Simulation summary

Calculations on a 2D sheet of Cr<sub>2</sub>F<sub>3</sub>Cl<sub>3</sub> with PBE (remark: doubtful) yield an electron affinity of 4.55 eV.

With r2SCAN, we obtain for YPd3N2I2 [Cc] (-4.5% biaxial strain in the (001) plane) a density of states within about 0.4 eV of the Fermi level of 0.390 states/eV per atom.

Calculations on SrCaZrCrO6 [Pmmm] with LDA yield a magnetic moment of 0.20 μB/atom.

Calculations on trigonal ordered W<sub>0.5</sub>Mo<sub>0.5</sub>SSe [#156] (+2% equibiaxial strain in (0001)) with r2SCAN+rVV10 yield a lowest optical phonon at the zone centre (negative if imaginary) of 15.73 cm⁻¹.

Measurements on S (Fddd) find a volume of 26.15 Å³/atom (293 K, diffraction). Calculations on cubic sulfur (S) [#221] with AM05 yield a volume of 16.4 Å³/atom.

Calculations on orthorhombic hafnium tungsten vanadium oxide (HfWV<sub>2</sub>O<sub>8</sub>) [#47] with PBE yield a formation energy of -2.45 eV/atom.

Experiment gives Si0.5Ge0.5 (alloy, amorphous) an optical gap of 1.43 eV (film, hydrogenated a-Si,Ge:H, about 50 at.% Ge, magnetron sputtered, Tauc plot). Calculations on orthorhombic ordered Si<sub>0.5</sub>Ge<sub>0.5</sub> [#51] (-1% equibiaxial strain in (010)) with PBEsol yield a calculated band gap of 0.23 eV.

With PBE, we obtain for tetragonal ordered AlAs<sub>0.2</sub>Sb<sub>0.8</sub> [#123] a volume of 21.9 Å³/atom.

Calculations on rhombohedral ZrSi<sub>7</sub>C<sub>8</sub> [#160] with GFN1-xTB (tight binding) yield an electron effective mass of 5.83 m_e.

Calculations on monoclinic Au-Ni-Sn compound Au<sub>2</sub>Ni<sub>3</sub>Sn<sub>2</sub> [#8] ([010] axis strained by -2.4%, remaining dimensions unchanged) with PBE yield a density of states within about 0.2 eV of the Fermi level of 0.633 states/eV per atom, an energy relative to the unstrained cell of 5.086 meV/atom and a uniaxial stress, positive in tension of -3.971 GPa.

With SevenNet-0 (machine-learned potential), we obtain for AlFe3O6 [R3] a lowest optical phonon at the zone centre (negative if imaginary) of 156.4 cm⁻¹.

With PBE, we obtain for B2 AuZn a density of states within about 0.4 eV of the Fermi level of 0.238 states/eV per atom.

With PBE, we obtain for tetragonal yttrium indium nitride (YIn<sub>4</sub>N<sub>5</sub>) [#87] a calculated band gap of 0.39 eV.

With PBE, we obtain for tetragonal cobalt zirconium silicide (Co<sub>2</sub>ZrSi<sub>2</sub>) [#139] a density of states at the Fermi level of 0.466 states/eV per atom.

Calculations on monoclinic lithium nickel aluminum oxide (Li<sub>2</sub>NiAlO<sub>4</sub>) [#12] (-1.5% equibiaxial strain in (001)) with PET-OMat-S (machine-learned potential) yield a volume of 8.3 Å³/atom.

Calculations on h-yttrium orthoferrite [#194] (+4.5% equibiaxial strain in (0001)) with SCAN (remark: not the ground state) yield a magnetic moment of 1.00 μB/atom.

With r2SCAN, we obtain for trigonal Al<sub>3</sub>P<sub>2</sub>As [#156] (remark: doubtful: it includes the strain energy of another functional's geometry) a formation energy of -0.71 eV/atom.

With rSCAN, we obtain for monoclinic cadmium aluminum oxide (CdAl<sub>4</sub>O<sub>7</sub>) [#15] ([100] axis strained by +2.4%, remaining dimensions unchanged) (remark: doubtful) a hole mass (harmonic mean over directions) of 1.595 m_e.

Calculations on In2Ga3Sb5 [R3m] with MACE-MPA-0 (machine-learned potential) yield a lowest optical phonon at the zone centre (negative if imaginary) of 28.58 cm⁻¹.

Calculations on SnSiO4 [P63] (-3% biaxial strain in the (0001) plane, other dimensions held) with PBE yield a mean distance to the nearest neighbour of 1.683 Å, a shortest distance from O to its first shell of neighbours of 1.620 Å and a longest distance from O to its first shell of neighbours of 1.647 Å.

With WC, we obtain for tetragonal cadmium copper fluoride (CdCuF<sub>4</sub>) [#123] (remark: not the ground state) a magnetic moment of 0.00 μB/atom.

With WC, we obtain for Mo2SbS2 [P21/m] (-3% biaxial strain in the (001) plane) a calculated band gap of 0.00 eV.

With PET-OMat-S (machine-learned potential), we obtain for tetragonal CuAlSiSe<sub>4</sub> [#82] (+3% equibiaxial strain in (001)) (remark: without LO-TO splitting) a highest zone-center phonon of 384 cm-1.

In experiments on MgTiO3 (R-3), the volume is 10.26 Å³/atom (diffraction). With RPBE, we obtain for cubic perovskite magnesium titanate a volume of 11.6 Å³/atom.